## orthorhombic BiTaO4
r2SCAN results
separation between the self-trapped electron level and the bottom of the conduction band: 1.53 eV
EST (electron): 0.37 eV
depth of the self-trapped electron level on Ta: 0.00 eV

## Li9BaPd3 in C2/m
r2SCAN results
mean atomic volume: 18.4 Å^3/atom

## Mg2Au in Pnma, orthorhombic, (101) facet
r2SCAN results
surface formation energy: 0.92 J m-2

## In2(CN2)3 in R-3c, rhombohedral
QSGW with the vertex results
vertex-corrected QSGW band gap: 4.89 eV
minimum direct band gap from QSGW with vertex corrections: 4.89 eV

## MgSiAsP in I212121, carriers: electrons
HSE06 with spin-orbit coupling where it matters, over all directions results
me*: 0.35 m_0

## 6H-SrIrO3 in C2/c, (110) surface
r2SCAN results
surface formation energy: 1.11 J m-2

## AlB2-type NbB2, isolated Cd solute atom
r2SCAN results
Cd solution energy E_sol: 3.25 eV
enthalpy of solution of Cd at saturation: 3.25 eV
Cd impurity relaxation volume Ω_rel: 4.1 Å^3

## FeB-type YNi in Pnma
r2SCAN results
mean atomic volume: 20.1 Å^3/atom
experiment: volume = 20.34 Å³/atom (diffraction)

## Sc4ZrN5 in I4/mmm, tetragonal
r2SCAN results
total magnetic moment per atom: 0.00 μB/atom

## ordered In0.75Ga0.25P in P-43m, cubic, Ca_In
the study of a defect (r2SCAN, against HSE06's band edges, with one trapped carrier's self-interaction removed) results
formation energy of the defect with the Fermi level at mid-gap, under growth conditions that favour it: 1.70 eV

## In3S4 in R-3m, rhombohedral
r2SCAN+rVV10 results
K0: 44 GPa

## BaAu2Zn2 in I4/mmm
r2SCAN+rVV10 results
total magnetic moment per atom: 0.00 μB/atom

## SrSCl in Immm
DD-r2SCANH with spin-orbit coupling results
excess of the smallest direct bandgap over the fundamental bandgap at the DD-r2SCANH level: 0.27 eV

## Cu7Ag in Pmmm, orthorhombic
r2SCAN results
total magnetic moment per atom: 0.00 μB/atom

## RbY2AgS4 in Cmcm, orthorhombic
r2SCAN+rVV10, without spin-orbit coupling, at 300 K results
electron density-of-states effective mass: 1.45 m_0
DOS effective mass md* for holes: 1.19 m_0

## CuGeAsSe in Pca21, orthorhombic
DD-RSH-CAM with spin-orbit coupling results
computed excess of the smallest direct bandgap over the fundamental bandgap at the DD-RSH-CAM level: 0.12 eV